Calculated properties

With r2SCAN+D3(BJ), we obtain for La substituting for Hf (site 1 of 2) in Hf4TaSe10 in P-1 (1 in 8) an a of 3.769 Å, a lattice parameter b of 8.991 Å, a unit-cell edge length c of 11.81 Å, a mean dopant–neighbour distance over the 6 closest atoms of 2.913 Å and a ΔV/V (per-atom volumes) of 4.345 %.
Calculations on the AsScSe(001) surface in Pnma, no. 62 (thickness t = 9.0 Å) with HISS (remark: doubtful: it includes the strain energy of another functional's geometry) yield a surface energy γ of 0.65 J/m2.
Calculations on Hf3Ni4Si2 in P31m, no. 157 with SCAN yield a density of electronic states g(E) within roughly 0.4 eV on either side of the Fermi level of 0.703 states/eV per atom.
Calculations on a freestanding sheet of As5P in Aem2, no. 39 (2 layers thick) with HSEsol yield a calculated VBM–CBM gap of 0.68 eV.
With optB86b-vdW, we obtain for the neutral Cu(Ir) defect in Cu4IrNb in F-43m, no. 216 (24-site supercell) a density of electronic states g(E) within roughly 0.4 eV on either side of the Fermi level of 0.436 states/eV per atom.
Calculations on the neutral Rh(Se) defect in NaRhSe2 in R-3m, no. 166 (28-site supercell) with AM05 yield a net magnetic moment of the simulation cell (spin only) of 1 μB and a maximum atom-resolved spin moment of 0.608 μB.
Calculations on a (110) film of MgZrZn2 (about 12 Å thick, with Ag for the outermost Mg) with LDA yield a vacuum work function of 4.02 eV.
With mBEEF, we obtain for BaBi2O6 in P-31m, no. 162 (remark: doubtful) a directional harmonic mean hole mass ⟨1/mh*⟩⁻¹ of 4.943 m₀.
Calculations on the Zn(V) defect in MgO6V2 in C2/m, no. 12 (1 of 6 replaced) with DD-r2SCANH (remark: doubtful: the run may have ended in a false, metastable or unconverged electronic or spin state) yield a net magnetic moment of the simulation cell (spin only) of 1 μB and a maximum atom-resolved spin moment of 1.490 μB.
Calculations on the Li2N5Ta3(100) surface in C2/m, no. 12 (thickness t = 9.7 Å) with r2SCAN+D3(BJ) yield a density of electronic states g(E) within roughly 0.2 eV on either side of the Fermi level of 0.145 states/eV per atom.
Calculations on O2Se6SiSn3 in C222, no. 21 with GGA-PBEsol yield a volume of 20.9 Å³/atom.
With OFR2, we obtain for Ti2Ir13Rh in P42/mcm (middle pair) a density of electronic states g(E) within roughly 0.4 eV on either side of the Fermi level of 0.763 states/eV per atom.
With r²SCAN, we obtain for the B2Ni3Pd(110) surface in Fmm2, no. 42 (thickness t = 5.6 Å) a vacuum work function of 4.88 eV.
Calculations on Na substituting for Si in α-quartz SiO2 in P3221 (1 in 9) with GGA-PBEsol yield a net magnetic moment of the simulation cell (spin only) of 1 μB and a maximum atom-resolved spin moment of 0.379 μB.
Calculations on the Cu4YZn2(101) surface in I4/mmm, no. 139 (thickness t = 11.6 Å) with PET-MAD-S 1.6 (machine-learned potential) yield a surface energy γ of 1.57 J/m2.
Calculations on the AsGaInSb(110) surface in P2221, no. 17 (thickness t = 17.3 Å) with HSE12+SOC yield a calculated VBM–CBM gap of 1.01 eV.
With TPSS, we obtain for AsAu2RbS4 in I222, no. 23 a directional harmonic mean hole mass ⟨1/mh*⟩⁻¹ of 0.866 m₀.
With LDA, we obtain for the In(Bi) defect in Bi2Ca4Sb in I-42d, no. 122 (1 of 8 replaced) a density of electronic states g(E) within roughly 0.4 eV on either side of the Fermi level of 0.266 states/eV per atom.
Calculations on Li substituting for Zn in UNi4Zn in F-43m (1 in 4) with PBEsol+SOC yield a substitutional energy of 0.47 eV.
With r²SCAN, we obtain for the neutral Nb(Ga) defect in GaNb6Pd in Pm-3, no. 200 (32-site supercell) an average outward displacement of the defect's nearest neighbors of 0.029 Å and a greatest distance moved by any host atom of 0.043 Å.
With GGA-PBEsol, we obtain for the MoV10(001) surface in C2/m, no. 12 (thickness t = 16.8 Å) a vacuum work function of 3.92 eV.
With PBEsol+D3(BJ), we obtain for the As(Ge) defect (site 1 of 3) in AlBa2Ge4Mg3 in P-4m2, no. 115 (dopant: As, 25%) a density of electronic states g(E) within roughly 0.4 eV on either side of the Fermi level of 0.231 states/eV per atom.
Calculations on the neutral V(Cu) defect in haydeeite (Cl2Cu3H6MgO6) (36-site supercell) with r²SCAN (remark: doubtful: the moment doesn't fit the electron count, so bands are partly filled on this k-mesh) yield a net magnetic moment of the simulation cell (spin only) of 3.358 μB and a maximum atom-resolved spin moment of 0.727 μB.
Calculations on AgZnHgGaS2Se2 in Cm with HSE yield a calculated VBM–CBM gap of 1.08 eV.
With LAK, we obtain for Al2CO in I-42d, no. 122 a calculated lowest direct band-gap energy E_dir of 3.072 eV.
With r²SCAN, we obtain for the PPdSr(100) surface in I41md, no. 109 (thickness t = 8.4 Å) a vacuum work function of 3.18 eV.
In the lab, bulk YbVO4 (I41/amd) shows a band gap of 3.79 eV (optical absorption). Calculations on the (110) surface of YbVO4 in I41/amd (9.9 Å film) with r²SCAN (remark: 4f levels left out; 4f moments left out) yield a calculated lowest direct band-gap energy E_dir of 3.014 eV.
With GGA-PBEsol, we obtain for Mo3Nb2W6 in C2/m, no. 12 a volume of 15.9 Å³/atom.
With HSE, we obtain for the CuK2O2(100) surface in I4/mmm, no. 139 (thickness t = 7.7 Å) a total magnetic moment per atom of 0.20 μB per atom.
Calculations on the Ni2P2Ta(11-20) surface in P-3m1, no. 164 (thickness t = 14.6 Å) with r²SCAN yield an average nearest-neighbor distance ⟨dNN⟩ of 2.236 Å, a z_max − z_min of the slab's atomic positions of 13.09 Å and a shortest interatomic distance of 2.147 Å.
With r²SCAN, we obtain for the rock-salt PbPo(001) surface (thickness t = 9.9 Å) an ionization energy of 4.60 eV.
Calculations on the Be(Si) defect in O4SiZn2 in I-42d, no. 122 (1 of 6 replaced) with r²SCAN yield a net magnetic moment of the simulation cell (spin only) of 2 μB and a maximum atom-resolved spin moment of 0.358 μB.